Calculated properties

TaBi₂ in Pnma, orthorhombic
functional: GGA-PBEsol
atomic volume: 24.0 Å³ per atom

β-CuCNS in R3m, rhombohedral, -1% biaxial strain in the (10-10) plane
functional: r²SCAN
atomic volume: 16.8 Å³ per atom
experimental value: unstrained CuCNS (Pbca): volume 16.53 Å³/atom (diffraction)

ordered Mo₀.₅W₀.₅O₃ in P4mm, tetragonal, -2.4% uniaxial strain along [110]
functional: SevenNet-l3i5 (machine-learned potential)
atomic volume: 14.4 Å³ per atom

CSc2 in P-3m1
functional: GGA-PBEsol
atomic volume: 17.6 Å³ per atom

AgInSn in R3m, rhombohedral
functional: GGA-PBEsol
atomic volume: 22.5 Å³ per atom

Al3PtCu4 in P2/m
functional: GGA-PBEsol
atomic volume: 13.0 Å³ per atom

CaB₆ in Pm3̄m, cubic
functional: PET-OMat-S (machine-learned potential)
atomic volume: 10.2 Å³ per atom
experimental value: volume 10.21 Å³/atom (diffraction)

Ga₄Al₃Sb₂As₅ in Imm2, orthorhombic
functional: PET-OMAD-S (machine-learned potential)
atomic volume: 24.4 Å³ per atom